Computed values

At the PBE+D4 level, the V(O)[0] defect (site 2 of 5) in ordered Mg₀.₂Zn₀.₈O (R3m) (30-atom cell, from the pure elements) (remark: doubtful: it includes the strain energy of another functional's geometry) shows a formation energy of 4.29 eV.

According to PBEsol, the (010) face of Co-Fe compound CoFe (Cmmm) (4.0 Å film) has a work function of 4.98 eV.

According to revPBE, a neutral N vacancy in AlN (F-43m) (54-atom cell) has a theoretical widest gap near the Fermi level of 2.735 eV and a theoretical gap between filled and empty levels of 0.000 eV. As measured, undoped AlN (zincblende, F-43m) has a band gap of 5.34 eV.

At the SevenNet-l3i5 (machine-learned potential) level, the (101) face of iron(II) oxide (FeO) (P4₂/mmc) (4.9 Å film) (remark: not the ground state) shows a surface energy of 0.67 J/m².

According to r2SCAN, the (11-20) face of MgBeO₂ (magnesium beryllium oxide) (P3m1) (13.5 Å film) has an ionization potential of 5.42 eV.

At the revPBE level, ordered Mg₀.₅Zn₀.₅O (R-3m) shows a theoretical widest gap near the Fermi level of 3.052 eV and a theoretical gap between filled and empty levels of 3.052 eV. When Mg0.5Zn0.5O (alloy) is measured, the band gap is 4.5 eV (film, metastable solid solution).

At the PBE0 level, CuAu-ordered Al₀.₅Ga₀.₅N (remark: doubtful: it includes the strain energy of another functional's geometry) shows an energy of mixing from GaN and AlN in the F-43m structure of 0.645 meV/atom.

At the r2SCAN level, O substituting for H in fluorite-type ScH2 (Fm-3m) (6.25% O) shows a density of states within about 0.4 eV of the Fermi level of 0.247 states/eV per atom.

At the PBE level, the Gaᵢ[0] defect in ordered In₀.₅Ga₀.₂₅Al₀.₂₅N (Pm) (32-atom cell, from the pure elements) shows a formation energy of 4.91 eV.

At the MACE-MPA-0 (machine-learned potential) level, the (010) surface of ScGaAlN3 (Imm2) (6.5 Å film) shows a surface energy of 0.89 J/m².

At the HSE06 level, the (001) face of yttrium niobate (YNbO₄) (P2/c) (13.1 Å film) shows a theoretical smallest direct gap of 5.108 eV. When bulk YNbO4 (monoclinic fergusonite, C2/c) is measured, the band gap is 4.55 eV (powder, UV-vis diffuse reflectance).

According to PBE, Pb substituting for Al (12-fold site) in IrCuAl2 (Cmme) (1 in 16) has a density of states within about 0.4 eV of the Fermi level of 0.150 states/eV per atom.

At the PBE level, Mg3ZnSn2Si2N8 (C2) shows a mean distance from Mg to its 4 nearest neighbours of 2.108 Å and a mean distance from Zn to its 4 nearest neighbours of 2.075 Å.

According to PBEsol, ordered W₀.₈₇₅Mo₀.₁₂₅ (P-4m2) has a density of states within about 0.4 eV of the Fermi level of 0.469 states/eV per atom.

At the r2SCAN level, the (10-11) face of Ta₂NbC₃ (tantalum niobium carbide) (P-62m) (5.0 Å film) (remark: doubtful: it includes the strain energy of another functional's geometry) shows a surface energy of 2.19 J/m².

According to PET-OMat-S (machine-learned potential), HfZrNiP (hafnium zirconium nickel phosphide) (P2₁/m) has a lowest optical phonon at the zone centre (negative if imaginary) of 102.8 cm⁻¹.

According to r2SCAN+SOC, a two-dimensional (2D) nanosheet of TaWS₄ (tantalum tungsten sulfide) (Pmma) (2 layers) has a work function of 5.99 eV.

According to HSE06@PBE, the F(O) defect (site 2 of 2) in ordered Ge₀.₅Si₀.₅O₂ (C222₁) (1 in 16) has a theoretical gap between filled and empty levels of 2.159 eV, a net spin moment of the cell of 1 μB and a largest spin moment on one atom of 0.233 μB.

According to PBE+D3(BJ), VSnS₄ (vanadium tin sulfide) (C2/m) has a formation energy of -0.64 eV per atom.

At the r2SCAN+D3(BJ) level, MoSSe (Cm) shows a theoretical smallest direct gap of 1.597 eV.

At the LDA level, ZnAl2P2I2 (Fmm2) shows a hole mass (harmonic mean over directions) of 0.621 m_e.

At the SevenNet-l3i5 (machine-learned potential) level, Hf₂ZrSnO₈ (hafnium zirconium tin oxide) (Cm) shows a bulk modulus of 172 GPa.

At the r2SCAN level, the Ge(Ga) defect in copper gallium sulfide (CuGaS₂) (R-3m) (1 in 7) shows a lattice constant a of 3.534 Å, a lattice constant c of 17.39 Å, a mean distance from the doped site to its 6 nearest neighbours of 2.551 Å and a change in volume per atom of 0.468 %.

According to PBE, ordered Cd₀.₂Zn₀.₈S₀.₆Te₀.₄ (R3m) has an elastic constant C13 of 31.28 GPa, an elastic constant C33 of 103.1 GPa, an elastic constant C44 of 19.20 GPa, a Poisson's ratio (Hill average) of 0.308, a longitudinal speed of sound in a polycrystal of 4.155 km/s and a transverse speed of sound in a polycrystal of 2.187 km/s.

At the RPBE level, the (11-20) face of Co-Cu compound CoCu (P-6m2) (7.4 Å film) shows a work function of 4.23 eV.

At the WC level, the (10-11) surface of R8 Si (R-3) (5.8 Å film, hydrogen-capped) shows an ionization potential of 4.70 eV.

At the MACE-MPA-0+D3(BJ) (machine-learned potential) level, a two-dimensional (2D) nanosheet of ordered MoS₁.₂₅Se₀.₂₅Te₀.₅ (Cm) (1 layer) shows a cleavage energy of 0.51 J/m².

At the PBEsol+D3(BJ) level, In2Ga2AlAs5 (Cm) (remark: doubtful: the gap is so narrow that the bands may be inverted) shows a hole mass (harmonic mean over directions) of 0.056 m_e.

At the LDA level, the (100) face of HfWO₄ (hafnium tungsten oxide) (P-1) (5.0 Å film) shows an ionization potential of 3.59 eV.

According to PBEsol, In₃P₂Sb (P3m1) has a theoretical band gap of 0.00 eV.

At the PBEsol level, the (100) surface of WMoN2 (Imm2) (7.1 Å film) shows a mean distance to the nearest neighbour of 2.108 Å, a distance between the film's outermost nuclei of 5.551 Å and a shortest distance between two atoms of 2.049 Å.

According to EAM (force field), the Fe-Ni compound Fe₄Ni₃ (C2/m) (remark: without LO-TO splitting) has a highest zone-center phonon frequency of 372 cm⁻¹.